PET-OMat-S (machine-learned potential) gives vacancy-ordered double perovskite cesium chlorostannate (+1.2% biaxial strain in the (001) plane) a mean atomic volume of 35.0 Å³/atom. Measurements on unstrained Cs2SnCl6 (Fm-3m) find a volume of 30.78 Å³/atom (diffraction).
DFT-PBEsol predicts that zinc germanium dinitride (ZnGeN₂) (P-6m2, hexagonal) has a mean atomic volume of 11.1 Å³/atom. In the lab, ZnGeN2 (Pna21) shows a volume of 11.40 Å³/atom (diffraction).
DFT-PBE predicts that molybdenum mononitride (MoN) (P6₃/mmc, hexagonal) (+1% biaxial strain in the (0001) plane) has a mean atomic volume of 10.2 Å³/atom. Measurements on unstrained MoN (P63mc) find a volume of 10.01 Å³/atom (diffraction).
DFT-PBEsol gives VFeSr₂O₆ (P4/mmm, tetragonal) a mean atomic volume of 11.0 Å³/atom.
DFT-PBEsol gives In2Ga2SiO8 (C2/m) a mean atomic volume of 12.3 Å³/atom.
MACE-MPA-0 (machine-learned potential) predicts that iridium(IV) oxide (IrO₂) (P4₂/mnm, tetragonal) (+1.5% biaxial strain in the (001) plane) has a mean atomic volume of 11.3 Å³/atom. In the lab, unstrained IrO2 (P42/mnm) shows a volume of 10.68 Å³/atom (diffraction).
DFT-r2SCAN predicts that Si₅C₃Ge₂ (Imm2, orthorhombic) (+2% biaxial strain in the (001) plane) has a mean atomic volume of 14.2 Å³/atom.
DFT-PBEsol gives low cristobalite (silicon(IV) oxide) (+2% uniaxial strain along [110]) a mean atomic volume of 15.3 Å³/atom. Measurements on unstrained SiO2 (P41212) find a volume of 14.36 Å³/atom (301 K, diffraction).
DFT-PBE predicts that PdPtNb₆ (P4/mmm, tetragonal) (+1% biaxial strain in the (110) plane) has a mean atomic volume of 17.5 Å³/atom.
DFT-PBE predicts that Ti3Hf2C2N3 (R3m) (+2.4% biaxial strain in the (0001) plane) has a mean atomic volume of 11.2 Å³/atom.
PBE+D3(BJ) predicts that GaInSeTe (R3m, rhombohedral) (-1% biaxial strain in the (0001) plane) has a mean atomic volume of 29.3 Å³/atom.
LAK predicts that 2H-aluminium nitride (at 10 GPa) has a mean atomic volume of 10.0 Å³/atom. Experiment gives AlN (P63mc) at ambient pressure a volume of 10.43 Å³/atom (diffraction).